tetragonal Li2O (space group P4_2/mnm), +3% isotropic strain within the (001) plane by PBEsol => calculated minimum direct band gap 3.070 eV
La4SiSeS2 (space group P2/m) by r²SCAN => DOS near EF (about ±0.2 eV) 0.402 states/eV per atom
monoclinic HgZn2Se2Te (space group Cm) by LDA => E_form -0.4 eV/atom
cubic Li2NaAs (space group Fm-3m) by PET-OMat-S (machine-learned potential) => cell volume per atom 17 Å^3/atom
monoclinic SrS2 (space group C2/c) by PBEsol => lowest zone-center optical phonon frequency (negative if imaginary) 92.73 cm^-1
tetragonal GaInMn2 (space group P4/mmm), keeping the Ti2InGa lattice by PBEsol+DMFT => calculated band gap 0.0 eV
hexagonal Pt3Ru3W2 (space group P-6m2) by HSE06 => E_form -0.2 eV/atom
tetragonal ZnPbCd2Se4 (space group I-42m) by B1WC => cell volume per atom 29 Å^3/atom
orthorhombic In4PAsSb2 (space group Pmm2), ε_biax = +1% in the (001) plane, all other strains zero by PET-OMat-S+D3(BJ) (machine-learned potential) => lowest zone-center optical phonon frequency (negative if imaginary) 31.18 cm^-1
SrPbSe2 (space group P4/mmm) by LDA => calculated band gap 0.6 eV
Nb3In (space group Pm-3n), +1% biaxial strain in the (110) plane by PBEsol => cell volume per atom 18 Å^3/atom; vs measured: unstrained Nb3In (Pm-3n): volume 18.64 Å³/atom (diffraction)
wurtzite CdTe (space group P63mc) by B1WC => cell volume per atom 34 Å^3/atom; vs measured: CdTe (F-43m): volume 34.01 Å³/atom (diffraction)